MoSe2 (molybdenum diselenide), two-dimensional crystal by Stillinger-Weber (force field) (remark: without LO-TO splitting) -> highest zone-center phonon 403 cm-1
ordered Mg0.5Cd0.5Te in P-4m2 by DFT (PBE) (remark: without LO-TO splitting) -> highest zone-center phonon 247 cm-1
ScH3O3 in P6_3/m by DFT (PBEsol) (remark: without LO-TO splitting) -> highest zone-center phonon 3577 cm-1
Zr4Nb2CN5 in Pm by SevenNet-l3i5 (machine-learned potential) (remark: without LO-TO splitting) -> highest zone-center phonon 604 cm-1
ordered In0.5Ga0.5Te in I4/mcm by DFT (PBE) (remark: without LO-TO splitting) -> highest zone-center phonon 226 cm-1
ZB indium arsenide, uniaxial [111] strain of +1.5% by PET-OMat-S+D3(BJ) (machine-learned potential) (remark: without LO-TO splitting) -> highest zone-center phonon 207 cm-1 [measured: unstrained InAs (zinc blende, F-43m): highest zone-centre phonon 217.3 cm⁻¹ (300 K, Raman)]
CoC2N2S2, two-dimensional crystal, +1.5% in-plane uniaxial strain perpendicular to the shortest lattice vector by MACE-MPA-0 (machine-learned potential) (remark: without LO-TO splitting) -> highest zone-center phonon 2083 cm-1
pyrochlore La2Ti2O7 in Fd-3m, +2% biaxial strain in the (001) plane, other dimensions held by DFT (PBEsol) (remark: without LO-TO splitting) -> highest zone-center phonon 680 cm-1
D019 trititanium aluminide, +1.2% shear, axes [0001] and [1-100] by DFT (PBEsol) (remark: without LO-TO splitting) -> highest zone-center phonon 323 cm-1
ordered Al0.75In0.25P in P-43m by PBE+D3(BJ) (remark: without LO-TO splitting) -> highest zone-center phonon 437 cm-1
ordered MgS0.5Te0.5 in P3m1 by DFT-LDA (remark: without LO-TO splitting) -> highest zone-center phonon 353 cm-1
ordered Ga0.75Al0.25As in P3m1, uniaxial [0001] strain of -0.75% by MACE-MPA-0+D3(BJ) (machine-learned potential) (remark: without LO-TO splitting) -> highest zone-center phonon 349 cm-1
CdZnSSe in P3m1, uniaxial [0001] strain of +3.6% by DFT (PBEsol) (remark: without LO-TO splitting) -> highest zone-center phonon 264 cm-1
ordered CaCl1.5Br0.5 in P3m1 by PBE+D3(BJ) (remark: without LO-TO splitting) -> highest zone-center phonon 281 cm-1
YSc2GaN4 in I-4m2 by PET-MAD-S 1.6 (machine-learned potential) (remark: without LO-TO splitting) -> highest zone-center phonon 598 cm-1
Ti5C2N3 in R-3m by PET-MAD-S 1.6 (machine-learned potential) (remark: without LO-TO splitting) -> highest zone-center phonon 638 cm-1